Ag₃Sb (Pmm2), -2% uniaxial strain along [001] by DFT (PBEsol) => volume 18.8 Å³ per atom; vs experiment: unstrained Ag3Sb (Pmm2): volume = 18.69 Å³/atom (diffraction)